| Compound | Space group | System | Functional | Remark | Computed band gap [eV] | observed |
|---|---|---|---|---|---|---|
| Ag4ZnIn2 | C2/m | (100) surface, 11.9 Å film | SG4 | - | 0.0 | - |
| NbNi₂Te₂Se | P2₁/m, #11 | - | DFT (LDA) | - | 0.0 | - |
| Mg2NiGa3 | Cmcm | - | DFT-HSE06 | - | 0.0 | - |
| perovskite-type CdGeO₃(001) slab | - | 10.5 Å thick film | DFT-r2SCAN | - | 1.6 | - |
| Sc6FeSe2 | P-62m | - | DFT-PBEsol | - | 0.0 | - |
| rhombohedral LaGaO₃ | R3̄c, #167 | - | DFT-HSE06 | - | 5.5 | LaGaO3 (orthorhombic perovskite, Pnma): band gap 4.4 eV |
| Pd6SnTe2 | I4mm | (100) surface, 4.0 Å film | HSE12s | - | 0.0 | - |
| FeCo₃Pd₃ intermetallic | Imm2, #44 | (010) surface plane, 3.5 Å thick film | DFT-r2SCAN | - | 0.0 | - |
| CaMgAl | P-62m | - | HSE03 | - | 0.0 | - |
| Cu2PSe4 | I-42m | (101) surface, 4.8 Å film | DFT-HSE06 | - | 0.0 | - |
| W₂Mo₈Cr intermetallic | C2/m, #12 | (001) surface plane, 13.4 Å thick film | DFT-HSE06 | - | 0.0 | - |
| FeCo₂Ni intermetallic | R3m, #160 | (112̄0) surface plane, 3.7 Å thick film | PBEsol+DMFT | - | 0.0 | - |
| In2AlSb3 | Imm2 | (010) surface, 6.8 Å film | HSE06@PBE | - | 0.7 | - |
| francium lutetium sulfide FrLuS₂ | - | (112̄0) slab, around 8 Å in thickness, indices relative to the ordered structure's axes, outermost Fr exchanged for K | DFT-HSE06 | - | 3.2 | - |
| Li₂H₆PtO₆ | P3̄, #147 | two-dimensional crystal, 2-layer slab | HSEsol | - | 4.8 | - |
| Cu2SiS3 | Cmc21 | (100) surface, 16.2 Å film | HSEsol | - | 2.7 | bulk Cu2SiS3 (Cc): band gap 2.56 eV (powder) |
| V5MnRu6 | Cmmm | (010) surface, 12.6 Å film | DFT-PBEsol | not the ground state | 0.0 | - |
| ordered Cd₀.₅Mg₀.₁₂₅Zn₀.₃₇₅O | P1, #1 | - | DFT-PBEsol | - | 0.2 | - |
| gallium tantalum oxide GaTaO₄ | Pna2₁, #33 | (100) surface plane, 8.4 Å thick film | DFT-HSE06 | - | 4.2 | bulk GaTaO4 (P2/c): band gap 4.61 eV (powder, diffuse reflectance) |
| Fe₅Co₃PdNi intermetallic | P4mm, #99 | - | HISS | - | 0.0 | - |
| ordered ScZr₀.₅Ti₁.₅NbC₄ | C2/m, #12 | - | HSE12s+SOC | - | 0.0 | - |
| MnPdGa2 | P4/mmm | (110) surface, 7.9 Å film | HSE12s | - | 0.0 | - |
| rhombohedral CrCl3 | R-3 | sheet, 2 layers | DFT-HSE06 | - | 3.9 | CrCl3 (2D monolayer of edge-sharing CrCl6 octahedra, R-3): band gap 2.68 eV (monolayer, film, 4.3 K, scanning tunnelling spectroscopy) |
| ordered InSe₀.₅S₀.₅(100) slab | Pmn2₁, #31 | 10.1 Å thick film | mBEEF | - | 1.6 | - |